compound; space group; system; theory; remark; result; measured
tungsten sulfide selenide (WSeS); P-3m1; (0001) surface; r2SCAN+rVV10; about 0.7 eV less on a face of like energy; "electron affinity at the semilocal level 4.46 eV; depth of the valence band maximum below the vacuum level in semilocal DFT 5.20 eV"; -
(0001) Cu5Sb2 surface; R-3m; slab: large; r²SCAN; -; F adsorption energy (r2SCAN) 0.28 eV; -
GaAl2Si2As3; Pmn2_1; -; r²SCAN; -; cell volume per atom 22.2 A^3/atom; -
Ca5Pt3; I4/mcm; -; r²SCAN; -; "D_calc 6.73 g cm⁻³; energy relative to the most stable decomposition products 33 meV atom⁻¹; atomisation energy per atom 4.28 eV/atom; electronic DOS g(E_F) 0.30 per eV per atom"; -
ScSiTe3; P-1; -; the study of doping limits (r2SCAN+rVV10, against HSE06's band edges); -; "p-type doping limit relative to the valence band maximum -0.21 eV; upper limit of the Fermi level under n-type doping, measured down from the CBM -0.03 eV"; -
Ac4Ni3Ir; Pmm2; -; r²SCAN; -; "shear modulus G 17 GPa; Young's modulus 47 GPa"; -
(321) Zr5AgIn2 surface; I4/mcm; -; r²SCAN; -; surface formation energy 1.56 J/m²; -
DyCuS2; R-3m; -; r²SCAN; -; cell volume per atom 25.3 A^3/atom; DyCuS2 (Pnma): volume 20.95 Å³/atom (diffraction)
Ni3GeBi; P-6m2; -; r2SCAN+rVV10; with spin-orbit coupling; energy relative to the most stable decomposition products 145 meV atom⁻¹; -
(NO)2(S2O7); C2/c; -; r2SCAN+rVV10; -; "D_calc 2.43 g cm⁻³; energy relative to the most stable decomposition products 13 meV atom⁻¹; atomisation energy per atom 4.00 eV/atom"; (NO)2(S2O7) (phase not stated): density 2.14 g/cm³
Na2BaO2; P-3m1; -; G0W0 from r2SCAN; -; calculated E_g^G₀W₀ 5.01 eV; -
(310) ZnBe3Se4 surface; P-43m; -; r²SCAN; -; surface formation energy 0.77 J/m²; -